When Na₂CdGe₂S₆ in Cc is calculated with DFT-HSE06, the calculated band gap E_g is 3.4 eV. When spinel Sn3N4 in Fd-3m is calculated with PBE0, the bulk elastic modulus is 199 GPa. As measured, it has a bulk modulus of 149 GPa (γ, spinel, equation of state). We ran LAK on KZn4(BO3)3 in P2/c and found that its atomic volume is 13 Å3/atom. Measurements on KZn4(BO3)3 (P2/c) find a volume of 12.70 Å³/atom (diffraction). When orthorhombic perovskite NaMgF₃ is calculated with BLYP, the atomic volume is 12 Å3/atom. In the lab, it shows a volume of 11.27 Å³/atom (275 K, diffraction).